Computed values

| compound | symmetry | system | method | result | expt. |
|---|---|---|---|---|---|
| PtCuAl4 | R-3m, rhombohedral | germanium-on-aluminum substitution (4-fold site), substituted fraction x = 1/16 | r²SCAN+D3(BJ) | DOS within ~0.4 eV of E_F 0.317 states/eV per atom | - |
| Zr2ScRu3P3 | Amm2, orthorhombic | - | DFT-PBE | DOS within ~0.4 eV of E_F 0.531 states/eV per atom; energy relative to the composition-weighted average of ScRuP and ZrRuP in their P-62m forms 6.826 meV/atom | - |
| Sn3Si5 | R3m, rhombohedral | - | r²SCAN+rVV10 | DOS within ~0.4 eV of E_F 0.038 states/eV per atom | - |
| Fe3Ge | Pm-3m, cubic | - | DFT (r2SCAN) | DOS within ~0.4 eV of E_F 0.503 states/eV per atom; spin polarisation near the Fermi level 3.27 %; highest spin magnetic moment among all atomic sites 2.680 μB | ordered moment = 2.2 μB (for Fe, magnetization and Mossbauer spectroscopy) |